crystal & symmetry & functional & result & lab value \\
\hline
molybdenum pentafluoride (MoF5) & #12 & MS2 & lattice constant a 9.851 Å; lattice constant b 14.401 Å; lattice constant c 5.606 Å; cell angle β 91.97 degrees & a = 9.65, b = 14.245, c = 5.31 Å (293 K, powder XRD, on the paper's own axes) \\
RbInS2 & #15 & r2SCAN+D4 & lattice constant a 11.123 Å; lattice constant b 11.123 Å; lattice constant c 15.641 Å; cell angle β 100.36 degrees & a = 11.065, b = 11.064, c = 15.58 Å (single crystal, 153 K, single-crystal X-ray diffraction, on the paper's own axes) \\
Sr3Cu2Sc2O5S2 & #139 & HSE06+D3 & lattice constant a 4.030 Å; lattice constant c 25.325 Å & a = 4.07, c = 26.02 Å (powder X-ray diffraction) \\
cubic rubidium calcium fluoride & - & vdW-DF2 & lattice constant a 4.525 Å & a = 4.452 Å \\
Na2Ga2GeS6 & #43 & PBEsol & lattice constant a 12.542 Å; lattice constant b 22.451 Å; lattice constant c 7.303 Å & a = 12.405, b = 22.73, c = 7.274 Å (single crystal, 293 K, single-crystal X-ray diffraction, on the paper's own axes) \\
monoclinic TaNi3 & - & PBE & lattice constant a 4.547 Å; lattice constant b 5.129 Å; lattice constant c 8.653 Å; cell angle β 100.84 degrees & a = 4.532, b = 5.125, c = 8.632 Å (quoted cell, on the paper's own axes) \\
zabuyelite (lithium carbonate) & - & optB88-vdW & lattice constant a 8.379 Å; lattice constant b 4.993 Å; lattice constant c 6.139 Å; cell angle β 114.64 degrees & a = 8.361, b = 4.977, c = 6.196 Å (298 K, neutron powder diffraction, on the paper's own axes) \\
orthorhombic germanium disulfide & - & r2SCAN & lattice constant a 11.692 Å; lattice constant b 22.731 Å & a = 11.66, b = 22.34, c = 6.86 Å (diffraction, on the paper's own axes) \\
cesium dihydrogen phosphate (CsH2PO4) & #11 & HSE06 & lattice constant a 4.933 Å; lattice constant b 6.403 Å; lattice constant c 8.066 Å; cell angle β 109.23 degrees & a = 7.912, b = 6.383, c = 4.88 Å (X-ray diffraction, on the paper's own axes) \\
Rh2S3 & Pbcn & B3LYP & lattice constant a 8.626 Å; lattice constant b 6.079 Å; lattice constant c 6.253 Å & a = 8.462, b = 5.985, c = 6.138 Å (diffraction, on the paper's own axes) \\
chalcopyrite copper indium sulfide & #122 & RPBE & lattice constant a 5.647 Å; lattice constant c 11.376 Å & a = 5.52 Å (chalcopyrite, 300 K) \\
RbBO2 & R-3c & r2SCAN & lattice constant a 13.179 Å; lattice constant c 7.727 Å & a = 13.21, c = 7.78 Å \\